DFT results

monoclinic lanthanum nickel manganite; r²SCAN+U; net magnetic moment μ: 0.50 Bohr magnetons per atom; vs measured: saturation moment per atom 0.45 μB (cation-ordered double perovskite, powder, 5 K, magnetometry)
PaGeTe in P4/nmm; r²SCAN+D4; net magnetic moment μ: 0.00 Bohr magnetons per atom
ZrTi4InGaC3 in R3m; r²SCAN; net magnetic moment μ: 0.00 Bohr magnetons per atom
Na2ZnB6 in P4/mmm; r²SCAN; net magnetic moment μ: 0.00 Bohr magnetons per atom
RbLi2I2Br in P-4m2; r²SCAN+rVV10; net magnetic moment μ: 0.00 Bohr magnetons per atom
zinc metagermanate in P1; r²SCAN; net magnetic moment μ: 0.00 Bohr magnetons per atom
TaV2O4F2 in P4_2/mnm; r²SCAN; net magnetic moment μ: 0.56 Bohr magnetons per atom
SbNOF6 in P1; r²SCAN+rVV10; net magnetic moment μ: 0.00 Bohr magnetons per atom